Simulation summary

Al6PAs5 (space group C222), +1.5% biaxial strain in the (001) plane, other dimensions held
functional: DD-r2SCANH
theoretical E_g^dir: 2.219 eV

ZrHf2SSe5 (space group P3m1, No. 156), at 1 GPa
functional: r2SCAN+rVV10
remark: without LO-TO splitting
highest-frequency Γ mode without LO–TO splitting: 323 cm^-1

BaSrMgAs2 (space group Cmc2_1, No. 36)
functional: LC-ωPBE
theoretical E_g^dir: 6.122 eV

copper metasilicate (space group Pmma, No. 51), +1% biaxial strain in the (001) plane
functional: LDA
remark: not the ground state
total magnetic moment per atom: 0.2 μ_B/atom

chlorotrifluoromethane (space group Cmc2_1, No. 36), at 6 GPa
functional: BLYP+D3(BJ)
remark: without LO-TO splitting
highest-frequency Γ mode without LO–TO splitting: 1086 cm^-1

Mg3Zn4Se7 (space group R3m)
functional: TASK
theoretical E_g^dir: 3.122 eV

YFe2Ga2C (space group P4/mmm, No. 123)
functional: MACE-MPA-0 (machine-learned potential)
isotropic shear modulus μ (Hill approximation): 79.51 GPa
Hill-averaged Young's modulus: 199.7 GPa
C11: 282.9 GPa
C12: 86.25 GPa
C13: 78.61 GPa
C33: 193.9 GPa

GaAlAs2 (space group Pmc2_1, No. 26)
functional: MS1
mean atomic volume: 23 Å3/atom

Ir2Si3 (space group P63/mmc)
functional: OFR2
mean density of states in a window of roughly ±0.2 eV centred on E_F: 0.307 states/eV per atom

Li3AuSe2 (space group R-3c, No. 167)
functional: MACE-MPA-0 (machine-learned potential)
enthalpy of formation: -1.0 eV atom⁻¹

rock-salt lead selenide, +1.8% shear strain between [001] and [110]
functional: mTASK
theoretical electronic band gap: 1.3 eV
observed: unstrained PbSe (Fm-3m): band gap 0.27 eV (powder, diffuse reflectance)

SrIrRhB2 (space group I-4m2, No. 119)
functional: HSE12s
bulk modulus B_0: 108 GPa

AlBAs2 (space group P-4m2, No. 115), +0.8% uniaxial strain along [001]
functional: LDA
mean atomic volume: 18 Å3/atom

Ta2MoCo (space group P4/mmm, No. 123)
functional: HSE06
mean atomic volume: 15 Å3/atom

Sr2PtAu (space group P4/mmm, No. 123)
functional: r2SCAN
enthalpy of formation: -0.8 eV atom⁻¹

strontium zirconate (space group R-3c, No. 167)
functional: WC
enthalpy of formation: -3.5 eV atom⁻¹
observed: SrZrO3 (Pnma): formation enthalpy -1767.3 kJ/mol (298 K)